Simulation summary

Within SevenNet-0 (machine-learned potential), Ni2Pt3GeSi4 in Amm2, No. 38 (remark: doubtful: it relaxed to a cell whose proportions differ from the given one's by over 8%) is found to have a lowest optical phonon at the zone centre (negative if imaginary) of -46.37 cm⁻¹.
Within SCAN+rVV10, Mg2SrSb2O8 in R-3, No. 148 (+0.75% biaxial strain in the (0001) plane) is found to have a theoretical band gap of 2.5 eV.
barium gallium hafnium oxide (BaGa2HfO6) in R-3, No. 148 was studied in DFT (PBEsol) (remark: without LO-TO splitting), where its highest zone-center phonon frequency equals 631 cm⁻¹.
PbZnSe2 in P4/mmm was studied in WC, where its density of states within about 0.2 eV of the Fermi level equals 0.227 states/eV per atom and its mean Fermi velocity equals 6.956 10⁵ m/s.
intermetallic RhAgNiAl5 in P3m1, No. 156 was studied in DFT (PBEsol), where its volume equals 15 Å³ per atom.
An isolated sheet of osmium rhenium oxide (OsReO6) (+1.6% biaxial strain in its plane) was studied in DFT (r2SCAN), where its mean distance to the nearest neighbour equals 1.828 Å, its height between the outermost atoms equals 6.126 Å, its shortest distance from Re to its first shell of neighbours equals 1.687 Å and its longest distance from Re to its first shell of neighbours equals 2.144 Å.
Within PET-OMat-S+D3(BJ) (machine-learned potential), copper fluoride (CuF3) in C2/m, No. 12 is found to have a volume of 13 Å³ per atom.
Within AM05+U, copper iron oxide (CuFeO2) in P63/mmc, No. 194 (spins up-down-up-down) (remark: doubtful: it relaxed to a cell whose proportions differ from the given one's by over 8%) is found to have a largest spin moment on one atom of 4.361 μB and an energy relative to the parallel start of -5.934 meV per Fe atom. Measurements on CuFeO2 (R-3m) find an ordered moment of 4.4 μB (for Fe, by neutron diffraction).
lanthanum aluminum oxide (La6Al2O) in Fm-3m, No. 225 was studied in DFT (r2SCAN), where its bulk modulus equals 41 GPa.
Within hybrid DFT (HSE06), anticotunnite Li2O is found to have a theoretical band gap of 7.5 eV. Experimentally, Li2O (Fm-3m) has a band gap of 8.0 eV (single crystal).
strontium magnesium iron oxide (Sr3MgFe2O9) in P3m1, No. 156 was studied in DFT-LDA, where its net magnetic moment equals 0.0 μB per atom.
tungsten selenide (WSe2) in P-6m2, No. 187 (at 0.5 GPa) was studied in r²SCAN+rVV10, where its volume equals 21 Å³ per atom. As measured, WSe2 (P63/mmc) at ambient pressure has a volume of 20.15 Å³/atom (diffraction).
Fe6OF11 in Amm2, No. 38 was studied in PBE+U, where its volume equals 12 Å³ per atom.
Al3In4N2Sb5 in R3m, No. 160 was studied in PET-OMat-S (machine-learned potential), where its volume equals 27 Å³ per atom.
SbO2 in C2/c, No. 15 (on the lattice of BiO2) was studied in DFT (PBEsol), where its static dielectric constant equals 28. Measurements on unstrained SbO2 (Pna21) find a static permittivity of 10.1 (at about 2 MHz).
Mg4Cd2S3Se3 in P3m1, No. 156 was studied in HSE12s, where its volume equals 25 Å³ per atom.